Calculated properties

Calculations on cubic calcium hexafluorotitanate (Fm-3m) with r2SCAN (remark: without LO-TO splitting) yield a top optical phonon of 654 cm⁻¹.

Calculations on trigonal Na<sub>6</sub>H(CN<sub>2</sub>)<sub>2</sub>F (P-3m1) with HSE06 (remark: without LO-TO splitting) yield a top optical phonon of 2099 cm⁻¹.

With r2SCAN, we obtain for rhombohedral cesium lutetium oxide CsLuO<sub>2</sub> (R3) (remark: without LO-TO splitting) a top optical phonon of 679 cm⁻¹.

With r2SCAN, we obtain for CuScSe2 (C2/m) (remark: without LO-TO splitting) a top optical phonon of 268 cm⁻¹.

Calculations on triclinic Li<sub>2</sub>NbSbO<sub>6</sub> (P-1) with r2SCAN (remark: without LO-TO splitting) yield a top optical phonon of 790 cm⁻¹.

Calculations on cubic sodium hexafluoroarsenate (Pn-3) with r2SCAN+rVV10 (remark: without LO-TO splitting) yield a top optical phonon of 716 cm⁻¹.

With HSE06, we obtain for cubic strontium fluoride (remark: without LO-TO splitting) a top optical phonon of 280 cm⁻¹. In the lab, it shows a highest zone-centre phonon of 383 cm⁻¹ (fluorite, 300 K).

Calculations on tetragonal thallium tin sulfide Tl<sub>4</sub>SnS<sub>3</sub> (P4/ncc) with r2SCAN+rVV10 (remark: without LO-TO splitting) yield a top optical phonon of 283 cm⁻¹.

With r2SCAN, we obtain for trigonal lithium yttrium magnesium antimonide LiYMgSb<sub>2</sub> (P3m1) (remark: without LO-TO splitting) a top optical phonon of 317 cm⁻¹.

Calculations on TlI3 (R-3m) with r2SCAN+rVV10 (remark: without LO-TO splitting) yield a top optical phonon of 125 cm⁻¹.

Calculations on monoclinic tin(II) bromide iodide (P2<sub>1</sub>/c) with r2SCAN+rVV10 (remark: without LO-TO splitting) yield a top optical phonon of 167 cm⁻¹.

With r2SCAN, we obtain for hexagonal sodium tin nitride NaSnN (P6<sub>3</sub>mc) (remark: without LO-TO splitting) a top optical phonon of 539 cm⁻¹.

Calculations on cubic barium fluoride with r2SCAN (remark: without LO-TO splitting) yield a top optical phonon of 243 cm⁻¹. In experiments on it, the highest zone-centre phonon is 240.9 cm⁻¹ (fluorite, single crystal, 300 K, Raman spectroscopy).

Calculations on tetragonal AgSnBSe<sub>4</sub> (I-4) with r2SCAN+rVV10 (remark: without LO-TO splitting) yield a top optical phonon of 581 cm⁻¹.

With r2SCAN, we obtain for Zr2VO5(PO4) (Aem2) (remark: without LO-TO splitting) a top optical phonon of 1223 cm⁻¹.

Calculations on trigonal lutetium aluminum fluoride LuAlF<sub>6</sub> (P312) with r2SCAN (remark: without LO-TO splitting) yield a top optical phonon of 616 cm⁻¹.

With r2SCAN, we obtain for BaC4O4 (C2/m) (remark: without LO-TO splitting) a top optical phonon of 1818 cm⁻¹.

With r2SCAN+rVV10, we obtain for FeOCl-type zirconium nitride iodide (remark: without LO-TO splitting) a top optical phonon of 635 cm⁻¹.

Calculations on defect chalcopyrite ZnGa2Te4 (I-4) with r2SCAN+rVV10 (remark: without LO-TO splitting) yield a top optical phonon of 217 cm⁻¹.

With r2SCAN, we obtain for trigonal ScAlCO (P-3m1) (remark: without LO-TO splitting) a top optical phonon of 741 cm⁻¹.

Calculations on orthorhombic lead copper telluride Pb<sub>2</sub>Cu<sub>2</sub>Te<sub>3</sub> (Pnma) with r2SCAN+rVV10 (remark: without LO-TO splitting) yield a top optical phonon of 231 cm⁻¹.

Calculations on SbSeBr (Pnma) with r2SCAN+rVV10 (remark: without LO-TO splitting) yield a top optical phonon of 222 cm⁻¹.

Calculations on tetragonal cesium silver copper iodide Cs<sub>2</sub>AgCuI<sub>4</sub> (P-4m2) with r2SCAN+rVV10 (remark: without LO-TO splitting) yield a top optical phonon of 126 cm⁻¹.

With r2SCAN, we obtain for rhombohedral lanthanum actinium gallium oxide LaAcGa<sub>2</sub>O<sub>6</sub> (R32) (remark: without LO-TO splitting) a top optical phonon of 716 cm⁻¹.

Calculations on cubic lithium barium scandium fluoride LiBaScF<sub>6</sub> (F-43m) with r2SCAN (remark: without LO-TO splitting) yield a top optical phonon of 534 cm⁻¹.

With PBEsol, we obtain for cubic barium zirconium titanium oxide Ba<sub>2</sub>ZrTiO<sub>6</sub> (Fm-3m) (remark: without LO-TO splitting) a top optical phonon of 778 cm⁻¹.

With r2SCAN, we obtain for double perovskite strontium yttrium niobate (remark: without LO-TO splitting) a top optical phonon of 780 cm⁻¹.

With r2SCAN, we obtain for monoclinic LiVO3 (C2/c) (remark: without LO-TO splitting) a top optical phonon of 1007 cm⁻¹.

Calculations on monoclinic KBOF<sub>2</sub> (P2<sub>1</sub>/c) with r2SCAN+rVV10 (remark: without LO-TO splitting) yield a top optical phonon of 1292 cm⁻¹.

With r2SCAN+rVV10, we obtain for orthorhombic Tl<sub>2</sub>P<sub>2</sub>S<sub>6</sub> (Immm) (remark: without LO-TO splitting) a top optical phonon of 647 cm⁻¹.

Calculations on monoclinic neodymium dititanate (P2<sub>1</sub>) with PBEsol (remark: without LO-TO splitting) yield a top optical phonon of 801 cm⁻¹.

Calculations on cubic thallium hafnium fluoride Tl<sub>2</sub>HfF<sub>6</sub> (Fm-3m) with r2SCAN (remark: without LO-TO splitting) yield a top optical phonon of 588 cm⁻¹.